First-principles data

AM05 gives MnFePdNi5 in No. 123 a magnetization M of 1.20 μB per atom.
PET-OMat-S (machine-learned potential) predicts that V4ZrN5 in No. 166 has a ΔE_f of -1.13 eV atom⁻¹.
PET-MAD-S 1.6 (machine-learned potential) predicts that BaCu2S2 in I4/mmm (+1% uniaxial strain along [100]) has a volume per atom of 19.1 Å3/atom. When unstrained BaCu2S2 (Pnma) is measured, the volume is 19.67 Å³/atom (diffraction).
PBE+U predicts that Na2V4O9 in No. 12 has a magnetization M of 0.27 μB per atom.
PBE gives ordered Ge0.25Si0.75 in No. 10 (+1% uniaxial deformation along [100], cell otherwise fixed) a lowest ω_opt(Γ) (< 0 if imaginary) of 77.40 cm^-1.
PBE gives a 2D sheet of Mn2PAsS6 a ΔE_f of -0.32 eV atom⁻¹.
PBEsol gives Zn4Hg2SeSTe4 in No. 5 a CBM effective mass of 0.04 mₑ.
AM05 predicts that niobium carbide (NbC) in No. 194 has a DOS within ~0.2 eV of E_F of 0.482 states/eV per atom.